Simulation summary

With WC, we obtain for SnMnGe (I4mm, no. 107) a theoretical bandgap of 0.00 eV.

Calculations on rock salt rubidium fluoride (Fm-3m, no. 225) (under uniaxial strain of +1% in the [001] direction) with GW (G₀W₀@PBE) yield a theoretical bandgap of 9.04 eV. Measurements on unstrained RbF (Fm-3m) find a band gap of 10.4 eV.

Calculations on SiH2ClI (Pna21, no. 33) with r²SCAN+rVV10 yield a theoretical bandgap of 4.44 eV.

Calculations on InGa5AsSb5 (P3m1) (+2.4% uniaxial strain along [0001]) with DFT-HSE06 yield a theoretical bandgap of 0.42 eV.

With r²SCAN+D3(BJ), we obtain for C4H5IN2O (P-1, no. 2) (at 8 GPa) a theoretical bandgap of 3.44 eV.

Calculations on Y2AuCu (Pmc21) (on the lattice of La2AuCu) with DFT-HSE06 yield a theoretical bandgap of 0.00 eV.

Calculations on TaBiBa2O6 (C2/m, no. 12) (under uniaxial strain of +1.5% in the [001] direction) with evGW0@PBEsol yield a theoretical bandgap of 3.51 eV. Experiment gives TaBiBa2O6 (R-3) a band gap of 3.2 eV (film, 40 nm, optical absorption).

With AM05, we obtain for SnInO3 (P-31m, no. 162) a theoretical bandgap of 0.87 eV.

With DFT-r2SCAN, we obtain for B4BiAsSb2 (Amm2) (-1.6% biaxial strain in the (001) plane) a theoretical bandgap of 0.48 eV.

Calculations on potassium hexabromostannate(IV) (K2SnBr6) (I4/m, no. 87) (keeping the K2GeBr6 lattice) with DFT-HSE06 yield a theoretical bandgap of 2.78 eV.

Calculations on Si5S6 (C2/m, no. 12) (under uniaxial strain of +1.6% in the [100] direction) with DFT-r2SCAN yield a theoretical bandgap of 0.00 eV.

Calculations on Fe2PdNi6 (C2/m) with HISS yield a theoretical bandgap of 0.00 eV.

With DFT-r2SCAN, we obtain for La2Cr3Si (P63/mmc) a theoretical bandgap of 0.00 eV.

With DFT-PBEsol, we obtain for SnHgCu2S4 (I-42m, no. 121) (-3% equibiaxial strain in (001)) a theoretical bandgap of 0.00 eV. Measurements on unstrained SnHgCu2S4 (I-42m) find an optical gap of 0.9 eV (at an unstated temperature).

With DFT-HSE06, we obtain for Ta2IrNi8 (C2/m) a theoretical bandgap of 0.00 eV.

Calculations on UCd2O5 (C2/c) (+2% biaxial strain in the (001) plane) with DFT-r2SCAN yield a theoretical bandgap of 2.21 eV.

With DFT-HSE06, we obtain for KCsGe2Sb2 (P3m1, no. 156) a theoretical bandgap of 0.51 eV.

With DFT-HSE06, we obtain for ordered NiSn0.25Si0.75 (Cmm2, no. 35) (keeping the Ni4GeSi3 lattice) a theoretical bandgap of 0.00 eV.

With DFT-r2SCAN, we obtain for PbMg2S3 (P-3m1, no. 164) a theoretical bandgap of 1.54 eV.

With DFT-HSE06, we obtain for stannite HgCu2GeS4 (I-42m, no. 121) (under uniaxial strain of -2% in the [100] direction) a theoretical bandgap of 1.20 eV. When unstrained HgCu2GeS4 (high-temperature orthorhombic, Pmn21) is measured, the band gap is 1.6 eV.

Calculations on AuYOS (Cmme, no. 67) with evGW0@PBEsol yield a theoretical bandgap of 0.66 eV.

Calculations on HfCuSiAs (P4/nmm) (+2.25% shear strain between [001] and [100]) with SCAN yield a theoretical bandgap of 0.00 eV.

With r²SCAN+D3(BJ), we obtain for ZrHfSe2Te2 (C2/m, no. 12) a theoretical bandgap of 0.00 eV.

Calculations on BaAl2O4 (P6322) (-1.2% uniaxial strain along [0001]) with B3PW91 yield a theoretical bandgap of 5.92 eV. Measurements on BaAl2O4 (P63) find an optical gap of 6.5 eV (roughly, at 10 K, by ultraviolet excitation spectroscopy, on a powder).

With LC-ωPBE, we obtain for HgLiCsTe2 (I-4m2, no. 119) a theoretical bandgap of 5.96 eV.

Calculations on Zn3Ru2Y (P6/mmm, no. 191) with PBEsol+DMFT yield a theoretical bandgap of 0.00 eV.

Calculations on Hf3SiO8 (I-42m, no. 121) with DD-RSH-CAM yield a theoretical bandgap of 7.70 eV.

Calculations on Xe (P63/mmc) (at 6 GPa) with DD-RSH-CAM yield a theoretical bandgap of 9.29 eV. When Xe (solid, Fm-3m) at ambient pressure is measured, the band gap is 9.3 eV (55 K).

Calculations on Ni4LaCaGe4 (P4/mmm, no. 123) with HSEsol yield a theoretical bandgap of 0.00 eV.

With PBEsol+DMFT, we obtain for GaVSe4 (P1) a theoretical bandgap of 0.00 eV.

With B3LYP, we obtain for C4H16Cl6N2Pt (Immm, no. 71) a theoretical bandgap of 3.95 eV.

Calculations on NbTi5C2 (Pm, no. 6) with DFT-r2SCAN yield a theoretical bandgap of 0.00 eV.